Simulation summary

When PdRb2C2 (P-3m1, trigonal) is calculated with GW (G0W0 from HSE06), the calculated direct band gap is 2.799 eV. Measurements on it find a smallest direct gap of 2.77 eV (powder, diffuse reflectance).